DFT results

Ga2MnWO8 in Cmmm, neutral interstitial H atom (H_i), 24-atom cell, from the pure elements / r2SCAN meta-GGA / E_form: -0.72 eV
(001)-oriented Nb5C2 surface in C2/c, 13.6 Å film / r2SCAN meta-GGA / surface energy γ: 2.48 J/m^2
(100)-oriented Mg2Cd2ZnS5 surface in Imm2, 8.0 Å film / HSE12s+SOC / theoretical minimum direct band gap: 3.325 eV
Ti3B4 in C2/m, substitutional Ga impurity at the B site (Ga_B) (3-fold site), 1 in 20 / DFT (PBEsol) / substitution energy E_sub: 3.40 eV
Sc2In3 in P4/m, neutral missing In atom (V_In) (next to 4 In and 8 Sc), 30-atom cell, Sc-rich / PET-OMat-S (machine-learned potential) / E_form: 1.24 eV
Ti2NbIn in P4/mmm / DFT (PBEsol) / formation energy per atom: -0.19 eV per atom
In5N2P2Sb in I-4m2 / HSE06 hybrid DFT / theoretical Eg: 0.00 eV
AgCuAl6 in Fm-3m, neutral O interstitial, 32-atom cell, from the pure elements / TM (remark: doubtful: it includes the strain energy of another functional's geometry) / E_form: -3.53 eV
(100)-oriented BaNi3P2 surface in C2/m, 13.2 Å film / MS-B86bl / density of states within about 0.2 eV of the Fermi energy: 0.696 states/eV per atom
SmH2 (samarium dihydride) in Fm-3m, (110)-oriented surface, 9.6 Å film / DFT (PBEsol) / vacuum work function: 2.24 eV
Ac2CoSnO6 in C2/m, neutral missing O atom (V_O) (5-fold site), 30-atom cell / HSE06 hybrid DFT (remark: not the ground state) / theoretical widest gap in the density of states around EF: 2.719 eV / theoretical energy of the lowest unoccupied state relative to the highest occupied state: 2.719 eV / net magnetic moment of the simulation cell (spin only): 9 Bohr magnetons / highest spin magnetic moment among all atomic sites: 2.664 Bohr magnetons
S (sulfur) in C2/c / SevenNet-0+D3(BJ) (machine-learned potential) / V/N: 26.2 Å³/atom; vs experiment: volume = 24.55 Å³/atom (163 K, diffraction)